{"formula": "Y₂FeAu", "sg": "P4/mmm", "xc": "r2SCAN", "remark": "With all its spins parallel, the crystal lies 5.8 meV per spin above this order in r2SCAN, which is far less than in the model. So its spins don't follow the model, and none of these values can be relied on", "Néel point [K]": 464, "T_MFA [K]": 607, "Weiss temperature [K]": 479, "width of the magnon spectrum [meV]": 228, "maximum magnon velocity v_max [km/s]": 26}
{"formula": "MgHf₂Co₂Ir₂Al", "sg": "P4̄m2", "xc": "r2SCAN", "(V_xx − V_yy)/V_zz at the Co site": 0.27}
{"formula": "Ru₂OBr₈", "sg": "C2/m", "xc": "r2SCAN+rVV10 shifted to the HSE06 gap", "optical absorption coefficient for vertical transitions at a wavelength of 589 nm [per μm]": 28}
{"formula": "ζ′-Au₅Sn", "xc": "r2SCAN", "rms atomic displacement of gold per Cartesian direction at 0 K [Å]": 0.040, "rms atomic displacement of tin per Cartesian direction at 0 K [Å]": 0.043}
{"formula": "La₃PtAu₃", "sg": "C2/m", "xc": "r2SCAN", "electric field gradient V_zz at Pt [×10²¹ V/m²]": -32.0, "(V_xx − V_yy)/V_zz at the Pt site": 0.80}
{"formula": "lanthanum oxide bromide", "sg": "P4/nmm", "case": "using the r²SCAN-relaxed structure", "xc": "G0W0 from PBE", "computed direct gap E_g^dir [eV]": 6.03, "observed": "band gap 5.35 eV (powder, diffuse reflectance)"}
{"formula": "Y2CoCu", "sg": "P21/m", "xc": "r2SCAN+SOC", "Co orbital magnetic moment (spin quantization axis along [1 0 0.35]) [Bohr magnetons]": 0.069, "Cu orbital magnetic moment (spin quantization axis along [1 0 0.35]) [Bohr magnetons]": 0.003}
{"formula": "Fe5Ni6Ga", "sg": "Immm", "xc": "r2SCAN+SOC", "magnetocrystalline anisotropy constant [MJ/m³]": 0.11, "magneto-crystalline anisotropy energy E_MCA [meV per magnetic atom]": 0.0088, "anisotropy field B_a [T]": 0.18, "magnetic hardness parameter κ": 0.24, "theoretical limit of the magnetic energy product (BH)_max [kJ/m³]": 201}